DFT results

With PET-MAD-S 1.6 (machine-learned potential), we obtain for tetragonal PbSiGe$_2$ (space group No. 115) a B$_0$ of 58 GPa.
With DFT-LDA, we obtain for hexagonal SiGe (space group No. 187) a B$_0$ of 86 GPa.
With MACE-MPA-0 (machine-learned potential), we obtain for orthorhombic InGa$_2$Sb$_3$ (space group No. 20) a B$_0$ of 46 GPa.
With MACE-MPA-0 (machine-learned potential), we obtain for monoclinic Au$_2$AsPO$_8$ (space group No. 5) (remark: doubtful: it relaxed to a cell whose proportions differ from the given one's by over 8%) a B$_0$ of 31 GPa.
Experiment gives Pt (Fm-3m) a bulk modulus of 288.4 GPa (extrapolated to 0 K). With GGA-PBE, we obtain for Pt (space group Fm-3m) a B$_0$ of 251 GPa.
In the lab, TiAl (γ, P4/mmm) shows a bulk modulus of 111 GPa. With PET-MAD-S 1.6 (machine-learned potential), we obtain for gamma-TiAl (space group P4/mmm) a B$_0$ of 114 GPa.
With GGA-PBEsol, we obtain for tetragonal Tl$_3$BrI$_2$ (space group No. 123) a B$_0$ of 24 GPa.
Calculations on trigonal Mg$_3$P$_2$ (space group No. 164) with GGA-PBEsol yield a B$_0$ of 64 GPa.
Experiment gives SiO2 (P42/mnm) a bulk modulus of 316 GPa (stishovite). Calculations on stishovite (SiO2) (space group P42/mnm) with PET-OMat-S (machine-learned potential) yield a B$_0$ of 266 GPa.
Calculations on trigonal ZnGeN$_2$ (space group No. 156) (lattice fixed to that of ZnSnN$_2$) with PET-OMat-S (machine-learned potential) yield a B$_0$ of 60 GPa.
With PET-OMat-S (machine-learned potential), we obtain for TaW5N6 (space group Cm) a B$_0$ of 357 GPa.
With GGA-PBEsol, we obtain for trigonal BeZnS$_2$ (space group No. 156) a B$_0$ of 85 GPa.